Sc2MnB6 (space group Pbam)
functional: r2SCAN
electrons per atom (filled shells, Sc 3d): 1.9
band centre from the Fermi level (filled shells, Sc 3d): -3.42 eV
electrons per atom (filled shells, Mn 3d): 5.7
band centre from the Fermi level (filled shells, Mn 3d): -2.83 eV
electrons per atom (filled shells, B 2p): 2.6
band centre from the Fermi level (filled shells, B 2p): -4.73 eV

L12 CrPt3 (space group Pm-3m)
functional: r2SCAN
volume: 14.8 Å³/atom
observed: volume = 14.52 Å³/atom (diffraction)

Ba(OH)I·4H2O (space group P-1)
functional: r2SCAN+rVV10
mean Bader charge (Ba): 1.68 e
mean Bader charge (O): -1.28 e
mean Bader charge (H): 0.60 e
mean Bader charge (I): -0.72 e

Au1 In1 La1 (space group Pnma)
functional: r2SCAN
states at Fermi level with spin-orbit coupling: 0.76 per eV per atom

As5 Y6 (space group C2/m)
functional: r2SCAN+rVV10
absorption of a small sphere in water (400 to 700 nm): 13 μm²/μm³
absorption of a small sphere in water (700 to 1350 nm): 7.2 μm²/μm³

β-sodium titanium pyrophosphate
functional: r2SCAN+U
field gradient Vzz (Na): -0.95 ×10²¹ V/m²
field gradient's asymmetry (Na): 0.23
quadrupole coupling size (Na): 2.39 MHz
highest NQR line (Na): 1.21 MHz
field gradient Vzz (Ti): 8.40 ×10²¹ V/m²
field gradient's asymmetry (Ti): 0.80

C₂H₈Cl₅Hg₂N (space group P2₁/c)
functional: r2SCAN+rVV10
energy above hull: 42 meV/atom
cohesive energy: 3.15 eV/atom
density: 3.82 g/cm³
formation energy with spin-orbit coupling: -0.544 eV/atom

As2 Ba1 Cu1 Ti1 (space group I4̄m2)
functional: r2SCAN
electrons per atom (filled shells, As 4s): 1.7
band centre from the Fermi level (filled shells, As 4s): -11.55 eV
electrons per atom (filled shells, As 4p): 4.3
band centre from the Fermi level (filled shells, As 4p): -3.52 eV

Np1 O6 Rb2 Sr2 (space group C2/m)
functional: r2SCAN
distance to the next valence band of its spin: 0.95 eV
distance to the valence top of the other spin: 0.86 eV

C₁₀H₁₄N₈O₄S₂ (space group P2₁/c)
functional: r2SCAN+rVV10 shifted to the HSE06 gap
refractive index at long wavelengths: 1.73
electronic permittivity: 2.99
refractive index at 589 nm: 1.76
birefringence at long wavelengths: 0.052
birefringence at 589 nm: 0.054
Abbe number: 38

Fe3 Ni12 Ru1 (space group P4/mmm)
functional: r2SCAN
plasma frequency: 5.60 eV
rms Fermi velocity: 4.37 ×10⁵ m/s
resistivity times mean free path: 9.35 ×10⁻¹⁶ Ω m²
lowest plasma frequency: 5.40 eV
highest plasma frequency: 5.70 eV
resistivity times mean free path along best axis: 8.86 ×10⁻¹⁶ Ω m²

Br1 Cl1 H2 Rb4 (space group P2/m)
functional: r2SCAN+rVV10
theoretical band gap: 3.74 eV

Nb1 Zn6 Zr2 (space group P6/mmm)
functional: r2SCAN
resistivity times mean free path along worst axis: 19.4 ×10⁻¹⁶ Ω m²

Ir2 La1 P1 Sn1 (space group P4/nmm)
functional: r2SCAN
field gradient Vzz (La): 8.24 ×10²¹ V/m²
field gradient's asymmetry (La): 0.00
quadrupole coupling size (La): 41.1 MHz
highest NQR line (La): 8.80 MHz
field gradient Vzz (Sn): -11.4 ×10²¹ V/m²
field gradient's asymmetry (Sn): 0.00

MoNi (space group Cmcm)
functional: r2SCAN
reflectance (450 nm): 65 %
reflectance (550 nm): 64 %
reflectance (633 nm): 64 %
reflectance (650 nm): 64 %

Pd3 Sb4 Sc1 Sr2 (space group P4̄m2)
functional: r2SCAN
electrons per atom (filled shells, Sb 5p): 3.9
band centre from the Fermi level (filled shells, Sb 5p): -3.00 eV